| Crystal | Symmetry | System | Theory | Remark | Result | experimental value |
|---|---|---|---|---|---|---|
| Ga4AlAsSb4 | Imm2, no. 44 | neutral Al-on-Sb antisite defect (Al_{Sb}) (site 1 of 4), 30-atom simulation cell, with respect to the elemental phases | r2SCAN+rVV10 | doubtful: it includes the strain energy of another functional's geometry | formation energy 2.40 eV | - |
| Ag5F6 | C2/m, no. 12 | - | PBEsol | - | calculated bandgap energy 0.00 eV | - |
| Sc4Ga2CN | P-3m1 | neutral H interstitial, 32-atom cell, from the pure elements | HSE06 | doubtful: it includes the strain energy of another functional's geometry | formation energy -0.42 eV | - |
| chalcopyrite AgGaSe2 | I-42d, no. 122 | Br incorporated on the Se sublattice (Br_{Se}), substituted fraction x = 1/16 | PET-OMAD-S (machine-learned potential) | - | ΔE_sub 0.38 eV | - |
| In3Al4As4Sb3 | Cm, no. 8 | neutral In-on-Sb antisite defect (In_{Sb}) (site 1 of 3), 42-atom simulation cell, with respect to the elemental phases | optB86b-vdW | doubtful: it includes the strain energy of another functional's geometry | formation energy 1.89 eV | - |
| L21 NbCo2Al | - | - | PBEsol | - | unit cell dimension a 5.890 Å | a = 5.946 Å (L2_1 (Heusler)) |
| Ta8RuAlC6 | P-6m2 | Sc substituting for Ta (site 2 of 4), 3.12% Sc | r2SCAN | - | unit cell dimension a 3.118 Å; unit-cell edge length c 24.04 Å; ⟨d_NN⟩ (dopant site, 3-fold coordination) 2.229 Å; ΔV/V (per-atom volumes) 0.315 % | - |
| PbCO2Cl | C2/m, no. 12 | Te incorporated on the Cl sublattice (Te_{Cl}), substituted fraction x = 1/8 | DD-RSH-CAM | doubtful | calculated largest energy gap near the Fermi level 2.116 eV | - |
| HgZnSe2 | Cm | - | SG4 | doubtful: it includes the strain energy of another functional's geometry | ΔE_f -0.39 eV atom⁻¹ | - |
| CaPbGeO4 | Fdd2, no. 43 | - | PBEsol | - | S-wave velocity of the polycrystalline material 2.107 km s⁻¹; θ_D from the mean sound velocity 287.3 K | - |
| monazite-type LaVO4 | - | P incorporated on the vanadium sublattice (P_{V}), P doping level: 12.5% | B1WC | - | calculated largest energy gap near the Fermi level 5.125 eV; calculated energy gap between occupied and unoccupied states 5.125 eV | undoped LaVO4 (monoclinic monazite, P21/c): band gap = 3.4 eV (powder, 300 K, diffuse reflectance) |
| MgCd4Hg3S8 | P3m1, no. 156 | - | HSE06 | - | calculated largest energy gap near the Fermi level 1.329 eV; calculated energy gap between occupied and unoccupied states 1.329 eV | - |
| IrO3 | R-3c | (11-20) surface, 7.2 Å film | r2SCAN | - | surface energy 0.99 J/m² | - |
| FeCo4Ni2(11-20) surface | R3m, no. 160 | film 4.9 angstroms in thickness | PBEsol | - | mean nearest-neighbour distance 2.357 Å; slab thickness between the outermost nuclei 3.771 Å; minimum interatomic distance 2.344 Å | - |
| Y2ScAlO6 | R-3, no. 148 | Ti incorporated on the Sc sublattice (Ti_{Sc}), substituted fraction x = 1/4 | HSE06 | - | calculated largest energy gap near the Fermi level 2.930 eV; calculated energy gap between occupied and unoccupied states 2.846 eV; total spin moment m_s of the cell 1 Bohr magnetons; maximum local spin moment 0.672 Bohr magnetons | - |
| DyRuAsO(100) surface | P4/nmm, no. 129 | film 4.0 angstroms in thickness | PBEsol | - | electronic density of states near the Fermi level (within about 0.2 eV) 1.915 states/eV per atom; spin polarization around the Fermi energy -81.15 % | - |
| Ag2InAsTe4 | I-4, no. 82 | Bi incorporated on the As sublattice (Bi_{As}), substituted fraction x = 1/4 | r2SCAN+D3(BJ) | doubtful: it includes the strain energy of another functional's geometry | ΔE_sub -0.69 eV | - |
| Sc2PtSn(110) surface | P4/mmm, no. 123 | film 6.9 angstroms in thickness | PBEsol | - | surface energy 1.02 J/m² | - |
| Pd5S2(001) surface | C2/c, no. 15 | film 8.0 angstroms in thickness | HSEsol | doubtful: it includes the strain energy of another functional's geometry | surface energy 0.90 J/m² | - |
| In2TeSe | R-3m | - | SCAN+rVV10 | - | electronic density of states near the Fermi level (within about 0.4 eV) 0.466 states/eV per atom | - |
| TaMoN2 | P-3m1, no. 164 | - | mBEEF | doubtful: it includes the strain energy of another functional's geometry | ΔE_f -0.63 eV atom⁻¹ | - |
| Ca2TeF2 | I4/mmm | Ag substituting for Ca, 1 in 10 | vdW-DF-cx | doubtful: it includes the strain energy of another functional's geometry | ΔE_sub 4.57 eV | - |
| ScCoNiGa | F-43m, no. 216 | - | PBEsol+DMFT | - | largest local d moment surviving at long times in the paramagnet 0.507 Bohr magnetons; largest instantaneous d-electron local moment 1.467 Bohr magnetons | - |
| Nb3B2 | P4/mbm | Mo substituting for Nb (6-fold site), 1 in 18 | PET-MAD-S 1.6 (machine-learned potential) | - | ΔE_sub 0.52 eV | - |
| Hg2NbF6(10-10) surface | P-31m, no. 162 | film 17.3 angstroms in thickness | SevenNet-0 (machine-learned potential) | - | surface energy 0.10 J/m² | - |
| SrMgSn | Pnma | - | mBEEF | - | V/N 29.6 Å³ per atom | volume = 29.35 Å³/atom (diffraction) |
| Ag4In4Se5S3 | P1, no. 1 | - | PBEsol | - | V/N 25.9 Å³ per atom | - |
| Ag3Zn3Ga2(010) surface | C2/m, no. 12 | film 6.8 angstroms in thickness | r2SCAN | - | mean nearest-neighbour distance 2.583 Å; slab thickness between the outermost nuclei 5.338 Å; minimum interatomic distance 2.514 Å | - |
| Ti9ScAl26 | I4/mmm, no. 139 | - | HSE06 | - | electronic density of states near the Fermi level (within about 0.4 eV) 0.389 states/eV per atom | - |
| YbMn2Ge2(100) surface | I4/mmm, no. 139 | film 5.8 angstroms in thickness | PBEsol+SOC | 4f moments left out | net spin moment 1.00 μB/atom | - |
| Mg5Y(101) surface | P4/mmm, no. 123 | film 6.7 angstroms in thickness | r2SCAN+D3(BJ) | - | work function 3.64 eV | - |
| CaLaPTe | R3m, no. 160 | - | SevenNet-0 (machine-learned potential) | without LO-TO splitting | maximum zone-center phonon frequency (no LO-TO splitting) 222 cm^-1 | - |